HSEsol predicts that C54-TiSi₂ (+1.6% biaxial strain in the (100) plane) has a calculated energy band gap of 0.0 eV. When unstrained TiSi2 (Fddd) is measured, the band gap is 0 eV (a metal, no gap). HSE12+SOC predicts that Sr2TiAlO6 (Fm-3m) (on the lattice of Sr2ZrAlO6) has a calculated energy band gap of 0.0 eV. HSE gives A15 Nb3Sn (Pm-3n) (+1.6% uniaxial strain along [001], other dimensions held) a calculated energy band gap of 0.0 eV. As measured, unstrained Nb3Sn (A15, Pm-3n) has a band gap of 0 eV (a metal, no gap). HSE predicts that In₆Au₂AgNi₃ (R3̄) (+3% biaxial strain in the (0001) plane) has a calculated energy band gap of 0.0 eV. RS-DDH predicts that KHg2AlS4 (I222) has a calculated energy band gap of 3.0 eV. HSE06+D3 predicts that O1-NiO₂ (P3̄m1) (+1.2% shear strain between [1-100] and [0001]) has a calculated energy band gap of 2.6 eV. HSE gives CuCNS (P63mc) (+5.4% shear strain between [0001] and [1-100]) a calculated energy band gap of 3.2 eV. When unstrained CuCNS (P63mc) is measured, the band gap is 3.6 eV. mBJ gives TlAg₂PO₄ (I4̄2m) a calculated energy band gap of 3.0 eV.